DFT results

At the r²SCAN level, MgCdSSe (P3m1) (+2% biaxial strain parallel to (0001)) shows an εzz (z normal to the (0001) plane) of -1.881 %.
At the optB88-vdW level, C54 TiGe2 (Fddd) shows a heat of formation of -0.31 eV/atom.
According to PBEsol+D3(BJ), Ag2SnGeBr6 (R3) (remark: doubtful: it includes the strain energy of another functional's geometry) has a heat of formation of -0.64 eV/atom.
At the PBEsol level, L12 ZrAl3 (Pm-3m) shows a C44 of 79.86 GPa, a Poisson's ratio from the Hill-averaged bulk and shear moduli of 0.233, a polycrystalline longitudinal elastic wave velocity vl of 6.939 km/s, a transverse wave speed cT in a polycrystalline solid of 4.096 km/s and a θD from elastic constants of 527.2 K. In the lab, ZrAl3 (I4/mmm) shows a Poisson's ratio of 0.19 (single crystal) and a Debye temperature of 577 K (single crystal, 295 K, from elastic constants, ultrasonic velocities).
At the optB88-vdW level, NiAs-type AlAs (P63/mmc) (remark: without LO-TO splitting) shows a highest Γ-point phonon frequency of 370 cm^-1. In the lab, AlAs (zinc blende, F-43m) shows a highest zone-centre phonon of 363 cm⁻¹ (Raman).
At the PBEsol level, Zn2SiO4 (I-42m) (remark: without LO-TO splitting) shows a highest Γ-point phonon frequency of 892 cm^-1.
According to r²SCAN, InAl2N3 (P-3m1) (under 6 GPa) has an average volume per atom of 9.5 Å^3/atom.
At the HSE06 level, BaCa2Sb2 (P-3m1) (remark: without LO-TO splitting) shows a highest Γ-point phonon frequency of 184 cm^-1.
At the vdW-DF-cx level, SnGe9 (I-4m2) shows a theoretical band gap of 0.00 eV. Measurements on Ge0.9Sn0.1 (alloy, Fd-3m) find a smallest direct gap of 0.53 eV (film, 59 nm, 82 K, photovoltage spectroscopy).
At the r²SCAN level, MgSnTe2 (R-3m) shows an average volume per atom of 29.6 Å^3/atom.
According to WC, MgScNO (P4/mmm) (under 2.5 GPa) has an average volume per atom of 10.4 Å^3/atom.
At the PET-MAD-S 1.6 (machine-learned potential) level, Cu3TaS3Se (R3m) (remark: without LO-TO splitting) shows a highest Γ-point phonon frequency of 418 cm^-1.
At the r²SCAN level, ScTi (Pmma) shows an average volume per atom of 20.7 Å^3/atom.
At the r²SCAN level, Sr2ScTaO6 (I4/m) shows a density ρ of 6.305 g cm⁻³, a mean distance to the closest neighbouring atom of 2.121 Å, a lattice parameter a of 5.667 Å, a cell parameter along the c axis of 8.155 Å and an average distance from the Ta site to its 6 nearest neighbors of 1.986 Å.
At the PBEsol level, CoPt8 (I4/mmm) (under biaxial strain of +1.5% in the (001) plane, other dimensions fixed) shows a lowest optical phonon frequency at Γ (imaginary shown as negative) of 86.88 cm^-1.
According to LDA+SOC, Ni2AuIn (P4/mmm) (remark: doubtful: the average over energy may be far from the value at the Fermi level itself, and can even change the other way) has a DOS within ~0.2 eV of EF of 0.325 states/eV per atom.
According to r²SCAN, Sr2Lu2Cu2Se3S3 (Cm) (+1.5% uniaxial strain along [010]) has an energy relative to the unstrained structure of 1.833 meV per atom and a uniaxial stress (+ tensile, − compressive) of 1.736 GPa.
At the GW (G0W0@r2SCAN) level, Zn5S2SeTe2 (Cm) (-2% biaxial strain in the (001) plane) shows a theoretical band gap of 2.24 eV.
At the rVV10 level, Sn3GeS2Se6 (P3m1) (-0.8% biaxial strain in the (0001) plane) (remark: doubtful: the gap is so narrow that the bands may be crossed or inverted) shows a theoretical lowest direct bandgap of 0.343 eV.
According to PBEsol, SnHgS2 (P3m1) (+0.5% uniaxial deformation along [11-20]) (remark: doubtful: it relaxed to a cell whose proportions differ from the given one's by over 8%; without LO-TO splitting) has a highest Γ-point phonon frequency of 341 cm^-1.
According to LDA, ordered Hf1.5Ti2.5In (C2) has a theoretical band gap of 0.00 eV.
According to LDA, SrLaAg2P2 (P-3m1) has an average volume per atom of 21.6 Å^3/atom.
At the HSE03 level, AgCuCo2O4 (P-6m2) (remark: doubtful) shows a directional harmonic mean hole mass ⟨1/mh*⟩⁻¹ of 7.122 m_e.
At the r²SCAN level, Pt3RhCu2Al6 (I4mm) (under biaxial strain of +2% in the (001) plane, other dimensions fixed) (remark: without LO-TO splitting) shows a highest Γ-point phonon frequency of 329 cm^-1.
At the CAM-B3LYP level, In3Ga5P2As6 (R3m) (+1.6% biaxial strain parallel to (0001)) shows a theoretical lowest direct bandgap of 2.809 eV, an energy relative to the unstrained structure of 6.125 meV per atom and a mean in-plane stress σ∥ (positive = tensile) of 2.471 GPa.
At the PET-MAD-S 1.6 (machine-learned potential) level, RbIrS2 (R3m) shows a maximum zone-centre vibrational frequency of the computational cell of 339.0 cm^-1.
According to AM05, Fe3Co4Ge (P4/mmm) (under 8 GPa) has a net magnetization of 1.73 μB/atom.
According to r²SCAN, Be2V (P63/mmc) (keeping the Be2Mo lattice) has a phonon-limited basal-plane resistivity at 300 K of 41.15 μΩ cm, a 300 K lattice-scattering resistivity along c of 27.71 μΩ cm, a total EPC strength λ of 0.206 and an electron mean free path (EMFP) at 300 K of 6.628 nm.
According to PBEsol, Pb3CdSn2S6 (C2/m) has a Voigt–Reuss–Hill shear modulus of 26.29 GPa, a Hill Young's modulus EH of 67.66 GPa, a Poisson's ratio from the Hill-averaged bulk and shear moduli of 0.287, a polycrystalline longitudinal elastic wave velocity vl of 3.638 km/s and a transverse wave speed cT in a polycrystalline solid of 1.988 km/s.
According to B3LYP, Ba6Se3TeS2 (C2/m) (-3% biaxial strain parallel to (001)) has a theoretical band gap of 2.94 eV.
According to LDA, Cu2ZnCl4 (I-42m) has a theoretical band gap of 1.28 eV.
According to LDA, TiGaB (P-6m2) has a C13 of 82.88 GPa, a C33 of 274.8 GPa, a C44 of 143.2 GPa, a Poisson's ratio from the Hill-averaged bulk and shear moduli of 0.238, a polycrystalline longitudinal elastic wave velocity vl of 7.381 km/s and a transverse wave speed cT in a polycrystalline solid of 4.328 km/s.